Simulation summary

When CrSi₂ (#70) is calculated with PET-OMat-S (machine-learned potential), the volume is 11.9 Å³/atom. Measurements on CrSi2 (P6422) find a volume of 12.02 Å³/atom (diffraction).